DFT results

Au5Fe [Cmmm, No. 65] by PET-OMat-S (machine-learned potential) → GH 18.06 GPa, aggregate Young's modulus Y (VRH) 51.83 GPa, Poisson's ratio νH in the Hill approximation 0.435, longitudinal sound speed in the polycrystalline material 3.062 km/s, speed of sound (shear waves, polycrystal) 1.038 km/s, Debye temperature from elastic wave velocities 136.2 K
Al2CuIr [P-6m2, No. 187] by r²SCAN → bulk resistivity × MFP, basal plane 9.050 10⁻¹⁶ Ω m², ρ × λ parallel to the c axis 6.728 10⁻¹⁶ Ω m²
CuPt2Y [I4/mmm, No. 139] by r²SCAN → a-axis length 4.136 Å, cell parameter along the c axis 7.918 Å, density ρ 13.31 g/cc, mean NN distance 2.863 Å
H [P6_3/mmc, No. 194], at 4 GPa by DFT-LDA → mean atomic volume 5.3 Å3/atom
Hf2NbV5S12 [P1] by LAK (remark: doubtful: it includes the strain energy of another functional's geometry) → ΔEf -1.15 eV/atom
B19 IrMo, +2% biaxial strain in the (001) plane by GGA-PBEsol → mean atomic volume 14.9 Å3/atom; vs measured: unstrained IrMo (Pmma): volume 14.64 Å³/atom (diffraction)
GaHg2Ca3 [P4/mmm, No. 123] by DFT-LDA → ΔEf -0.63 eV/atom
AgCsAsCl6 [C2, No. 5] by HSE → mean atomic volume 34.7 Å3/atom
Zn4HgCdSe2Te4 [C2, No. 5] by r²SCAN → electron effective mass 0.09 m_e
Cr2CSn [P63/mmc], on the lattice of V2CSn by SevenNet-0 (machine-learned potential) (remark: without LO-TO splitting) → highest Γ-point phonon frequency 562 1/cm
Lu2SnSe [R-3m] by r²SCAN → ΔEf -1.26 eV/atom
PdMnHf2 [Fm-3m, No. 225] by GGA-PBEsol → a-axis length 6.403 Å, density ρ 13.11 g/cc, mean NN distance 2.773 Å
Ga4Se3S5 [P1] by DFT-LDA → hole effective mass mh* harmonically averaged over directions 1.268 m_e
CuIrHf [Cmcm, No. 63], +1.6% biaxial strain in the (010) plane by PET-OMat-S (machine-learned potential) (remark: without LO-TO splitting) → highest Γ-point phonon frequency 221 1/cm
In2ZnAu [P6_3/mmc, No. 194] by GGA-PBEsol → density of states N(E) averaged over approximately EF ± 0.2 eV 0.357 states/eV per atom, single-crystal elastic constant C11 107.9 GPa, single-crystal elastic constant C12 79.04 GPa, single-crystal elastic constant C13 40.82 GPa, single-crystal elastic constant C33 64.51 GPa, single-crystal elastic constant C44 0.20 GPa
BiCsS2 [R3m, No. 160] by MACE-MPA-0 (machine-learned potential) → mean atomic volume 31.6 Å3/atom
Zn3BeSe4 [P-43m, No. 215] by DFT-LDA → calculated direct band gap 1.684 eV
NaClF2 [C2/m, No. 12] by GGA-PBEsol (remark: without LO-TO splitting) → highest Γ-point phonon frequency 472 1/cm
Ga3Co4Mn [R-3m, No. 166] by r²SCAN → mean atomic volume 11.6 Å3/atom
InRh3Mg2 [Cmmm, No. 65], -1.5% uniaxial strain along [100] by r²SCAN → density of states N(E) averaged over approximately EF ± 0.2 eV 0.371 states/eV per atom, strain energy 2.127 meV per atom, uniaxial stress (tension positive) -2.982 GPa
RhIr2 [Immm, No. 71] by GGA-PBEsol → mean atomic volume 13.9 Å3/atom
YOI [R-3m] by rVV10 → mean atomic volume 23.9 Å3/atom
CdCaK2Sb2 [P-4m2, No. 115], +1.2% uniaxial strain along [100] by DD-r2SCANH → calculated direct band gap 1.626 eV
Hg3CdTe4 [R3m, No. 160], at 1 GPa by r²SCAN → mean atomic volume 34.6 Å3/atom
Ag2BeI4 [I-42m, No. 121] by GFN1-xTB (tight binding) → mean atomic volume 35.3 Å3/atom
Ir2MoTi3 [Cmmm, No. 65], +1% biaxial strain in the (001) plane by r2SCAN+SOC → mean atomic volume 15.1 Å3/atom
Ge2As2Te5 [P-3m1, No. 164] by DFT-LDA → mean atomic volume 26.1 Å3/atom
Ba2AlNbO6 [Fm-3m], +2.4% uniaxial strain along [111], other dimensions held by rMS-RPBEl → calculated direct band gap 3.149 eV
Cu3AsS4 [Pmn21] by GGA-PBEsol → wavenumber of the lowest-lying optical phonon at the Brillouin zone centre (negative if imaginary) 60.53 1/cm
kawazulite (Bi2Te2Se) by EV93 → calculated direct band gap 0.610 eV; vs measured: band gap 0.29 eV (maximum of Bi2Te3-Bi2Se3 alloy series, near this composition)
wurtzite CdSe by r²SCAN → a-axis length 4.343 Å, cell parameter along the c axis 7.084 Å, density ρ 5.492 g/cc, mean NN distance 2.657 Å, minimum distance from Se to its nearest neighbors 2.657 Å, longest Se bond length in the first coordination shell 2.663 Å; vs measured: a = 4.3, c = 7.01 Å (wurtzite, 300 K), density 5.66 g/cm³ (cadmoselite, wurtzite type, X-ray density)
WP2 [C2/m] by GGA-PBEsol → density of states N(E) averaged over approximately EF ± 0.2 eV 0.273 states/eV per atom, GH 124.9 GPa, aggregate Young's modulus Y (VRH) 312.0 GPa, Poisson's ratio νH in the Hill approximation 0.249, longitudinal sound speed in the polycrystalline material 6.298 km/s, speed of sound (shear waves, polycrystal) 3.641 km/s